PBEsol predicts that the neutral P vacancy (next to 1 Ga and 3 In) in orthorhombic In3GaP3As in No. 38 (32-atom cell, from the pure elements) has a defect formation energy of 2.4 eV.
HSE06 gives cubic perovskite strontium ferrate(IV) a density of states within about 0.4 eV of the Fermi level of 0.081 states/eV per atom, a spin polarisation near the Fermi level of 98.86 % and a largest spin moment on one atom of 3.639 μB. Experiment gives it an ordered moment of 2.96 μB (for Fe, at 2 K, by neutron diffraction, on a single crystal).
rSCAN predicts that monoclinic TaV3Fe4P4 in No. 6 has a density of states within about 0.4 eV of the Fermi level of 0.603 states/eV per atom.
r2SCAN gives the (11-20) surface of trigonal Ta3Cu2Al3 in No. 156 (10.9 Å film) a surface energy of 1.8 J/m2.
PBEsol predicts that cubic ErPdCu4 in No. 216 has a lattice constant a of 6.954 Å.
HSE06+D3 predicts that a two-dimensional (2D) nanosheet of monoclinic ZrICl in No. 12 (1 layer) has an ionization energy of 4.6 eV.
r2SCAN predicts that orthorhombic MoCoGe4 in No. 26 has a density of states within about 0.4 eV of the Fermi level of 0.381 states/eV per atom.
r2SCAN predicts that the (100) surface of IrPdGe2 in Pmn21 (3.6 Å film) has a surface energy of 1.1 J/m2.
MACE-MPA-0 (machine-learned potential) predicts that monoclinic PdPtNi3 in No. 6 has an energy of formation of 0.0 eV/atom.
r2SCAN predicts that the (010) surface of orthorhombic Mo2Si3C5 in No. 44 (15.3 Å film) has a surface energy of 1.6 J/m2.
MACE-MPA-0 (machine-learned potential) gives orthorhombic YTaN2O in No. 26 an elastic Debye temperature of 355.4 K.
MACE-MPA-0 (machine-learned potential) predicts that Hg substituting for Al (site 1 of 4) in Al in P31m (1 in 54) has a substitution energy of 0.7 eV.